First-principles data

| Formula | Symmetry | System | Functional | Remark | Result | experiment |
|---|---|---|---|---|---|---|
| PdNb2S6 | C2/m, No. 12 | neutral interstitial H, 27-atom cell | rev-vdW-DF2 | - | average DOS within approximately ±0.4 eV of the Fermi level 0.189 states/eV per atom | - |
| AlSiS3 | P-31m, No. 162 | - | SevenNet-l3i5 (machine-learned potential) | - | enthalpy of formation -0.77 eV per atom | - |
| CoPt2Ni4 | C2/m, No. 12 | (110) facet, 10.0 Å film | HISS | - | average DOS within approximately ±0.2 eV of the Fermi level 0.201 states/eV per atom; spin polarisation of the electronic states near the Fermi level -11.48 %; highest spin moment of any atom 2.490 μ_B | - |
| SnZrS3 | Pnma, No. 62 | Bi at the Zr position, 1 in 8 | PBEsol | - | calculated maximum gap around the Fermi energy 0.749 eV; calculated highest occupied to lowest unoccupied eigenvalue gap 0.000 eV | undoped SnZrS3 (Pnma): band gap = 1.21 eV (powder, optical measurement) |
| Ti2CoGa | P4/mmm, No. 123 | (110) facet, 3.9 Å film | LDA | doubtful: it includes the strain energy of another functional's geometry | surface energy γ 1.98 J m⁻² | - |
| YRh7 | Fm-3m, No. 225 | - | SOGGA | - | average DOS within approximately ±0.4 eV of the Fermi level 0.989 states/eV per atom | - |
| BaGa | I4/mmm, No. 139 | (100) facet, 14.6 Å film | PBEsol | - | surface energy γ 0.69 J m⁻² | - |
| AgCu2SnSe4 | I-42m | neutral Sn vacancy, 32-atom cell, from the pure elements | PET-OMAD-S (machine-learned potential) | - | formation enthalpy 3.16 eV | - |
| TaGa2Al | - | (100) surface slab, about 11 Å thick ({110} on the underlying tetragonal axes), with In for the outermost Al | r²SCAN | - | work function φ 4.31 eV | - |
| Sb2AsSe2 | C2/m | Sn substituting for Sb (3-fold site), 1 in 12 | r²SCAN+rVV10 | doubtful: it includes the strain energy of another functional's geometry | ΔE_sub 0.30 eV | - |
| Sn2Ge3Se4Te | Cm, No. 8 | (010) facet, 4.1 Å film | PBEsol | - | surface energy γ 0.26 J m⁻² | - |
| Ti5CuSb3 | P63/mcm, No. 193 | Pb at the Sb position, 1 in 12 | PBEsol | - | average DOS within approximately ±0.4 eV of the Fermi level 0.758 states/eV per atom | - |
| Cu2AlGaSe2Te2 | C2, No. 5 | - | r²SCAN | - | θ_D from elastic constants 266.0 K | - |
| RhCu5 | R32, No. 155 | neutral Cu vacancy (next to 9 Cu and 3 Rh), 24-atom cell | SCAN+rVV10 | - | average DOS within approximately ±0.4 eV of the Fermi level 0.530 states/eV per atom | - |
| CdCl2-type CoCl2 | R-3m | sheet, 3 layers | r²SCAN+rVV10 | - | EA 5.41 eV | - |
| ordered Zn0.75Cd0.25O2 | R-3, No. 148 | - | HSE06 | - | calculated E_g 4.12 eV | - |
| MgHfNiZn | F-43m | (110) surface, 6.7 Å film | vdW-DF-cx | - | work function φ 3.66 eV | - |
| ZnWO4 (zinc tungsten oxide) | P2/c, No. 13 | Sb at the Zn position, 1 in 4 | HSE06 | - | total spin moment m_s of the cell 1 μ_B; highest spin moment of any atom 0.173 μ_B | - |
| IrNi2 | I4/mmm, No. 139 | (001) facet, 20.6 Å film | r²SCAN | - | average DOS within approximately ±0.2 eV of the Fermi level 1.600 states/eV per atom | - |
| BaSnO3 (barium metastannate) | Imma, No. 74 | Rb at the Ba position, 1 in 6 | PET-OMat-S (machine-learned potential) | doubtful | ΔE_sub 4.41 eV | - |
| LaPtAlSi2 | I4mm, No. 107 | neutral La self-interstitial, 45-atom cell, from the pure elements | r²SCAN | - | formation enthalpy 4.39 eV | - |
| MgYPd | Pnma, No. 62 | - | PBEsol | without LO-TO splitting | highest-frequency Γ mode without LO–TO splitting 271 cm⁻¹ | - |
| ordered In0.875Ga0.125Te | C2, No. 5 | neutral Te vacancy (site 4 of 4), 32-atom cell | PBEsol | - | average outward relaxation of the first-neighbor shell around the defect -0.457 angstrom; maximum change in position of a host atom 0.517 angstrom | - |
| Hg5ZnS3Se3 | P3m1 | Sb substituting for S (site 3 of 3), 1 in 9 | PET-OMat-S (machine-learned potential) | - | ΔE_sub 1.48 eV | - |